DFT results

Task: estimate the DFT-r2SCAN result for Cd3 S5 Zn2 [No. 160].
Answer: calculated band gap 1.70 eV

Q: What does SevenNet-0 (machine-learned potential) give for Ag3PdNi [P2/m]?
A: The energy of formation is 0.08 eV/atom.

Q: What does PET-OMAD-S (machine-learned potential) give for Ni2 Ti1 [No. 227] (-1.6% uniaxial strain along [001]) (remark: without LO-TO splitting)?
A: The top optical phonon is 421 cm-1.

Task: estimate the DFT-r2SCAN result for CuAu-ordered copper aluminum disulfide (at 6 GPa).
Answer: calculated band gap 2.07 eV
As measured, CuAlS2 (chalcopyrite, I-42d) at ambient pressure has a band gap of 3.49 eV (direct).

Task: estimate the DFT-HSE06 result for β-tungsten monoboride [No. 63] (-2.4% uniaxial strain along [010]).
Answer: lowest optical phonon at the zone centre (negative if imaginary) 170.0 cm⁻¹

Q: What does DFT-PBEsol give for BeHgZnTe3 [Imm2]?
A: The transverse speed of sound in a polycrystal is 1.867 km/s and the elastic Debye temperature is 205.0 K.

Q: What does DFT-r2SCAN give for Ru1 Si2 Ti1 [No. 31]?
A: The energy of formation is -0.62 eV/atom.

Q: What does DFT-r2SCAN give for niobium [No. 70] (remark: without LO-TO splitting)?
A: The top optical phonon is 225 cm-1.

Q: What does PET-OMAD-S (machine-learned potential) give for Au1 Ga1 Ti1 [No. 216]?
A: The longitudinal speed of sound in a polycrystal is 4.567 km/s, the transverse speed of sound in a polycrystal is 2.383 km/s and the elastic Debye temperature is 302.0 K.

Task: estimate the PBEsol+DMFT result for LiNi [R-3m].
Answer: calculated band gap 0.00 eV

Task: estimate the DFT-PBEsol result for TaRh2Ni [P4/mmm] (remark: without LO-TO splitting).
Answer: top optical phonon 237 cm-1

Task: estimate the MS1 result for O4 Pt1 Ru1 [No. 65] (+1.2% biaxial strain in the (001) plane).
Answer: density of states within about 0.2 eV of the Fermi level 0.551 states/eV per atom, energy relative to the unstrained cell 3.584 meV/atom and mean in-plane stress, positive in tension 4.878 GPa

Task: estimate the PET-OMAD-S (machine-learned potential) result for Ge3 Si2 [No. 160].
Answer: mean lattice thermal conductivity at 300 K 38.47 W/(m K), lattice thermal conductivity across the c axis at 300 K 44.23 W/(m K) and mean lattice thermal conductivity at 300 K with a single isotope of each element 43.91 W/(m K)

Q: What does DFT-HSE06 give for Cu2 Ni1 Rh1 [No. 25] (remark: doubtful: it includes the strain energy of another functional's geometry)?
A: The energy of formation is 0.02 eV/atom.

Q: What does DFT-HSE06 give for Ga2Al2B3P7 [I-4m2] (on the lattice of Ga2Al2B3As7)?
A: The calculated band gap is 1.74 eV.

Q: What does DFT-r2SCAN give for Al3 As2 Ga1 N2 [No. 35]?
A: The density of states within about 0.2 eV of the Fermi level is 0.131 states/eV per atom.

Task: estimate the LAK result for Co3Ge [Pm-3m].
Answer: density of states within about 0.2 eV of the Fermi level 1.079 states/eV per atom, mean Fermi velocity 3.074 10⁵ m/s, spin polarisation near the Fermi level -72.43 % and largest spin moment on one atom 1.990 μB

Q: What does DFT (LDA) give for C6 N6 Na2 Os1 Zn1 [No. 225]?
A: The volume is 17.8 Å³/atom.

Task: estimate the DFT-r2SCAN result for cubic antiperovskite Sr3NSb.
Answer: bulk modulus 50 GPa

Task: estimate the TM result for La1 O8 V2 Y1 [No. 119].
Answer: energy of formation -3.07 eV/atom

Q: What does PET-OMat-S (machine-learned potential) give for Ba1 Ca3 Zn2 [No. 99]?
A: The lowest optical phonon at the zone centre (negative if imaginary) is 41.57 cm⁻¹.

Task: estimate the DFT-PBEsol result for Br6 Ge1 In1 Rb1 [No. 149] (remark: without LO-TO splitting).
Answer: top optical phonon 195 cm-1

Task: estimate the DFT-r2SCAN result for Ca1 Cr4 Mn1 Se8 [No. 216] (remark: without LO-TO splitting).
Answer: top optical phonon 285 cm-1

Q: What does r2SCAN+SOC give for CaGe2Al2 [P4/nmm]?
A: The volume is 21.0 Å³/atom.
Measurements on CaGe2Al2 (P-3m1) find a volume of 21.68 Å³/atom (293 K, diffraction).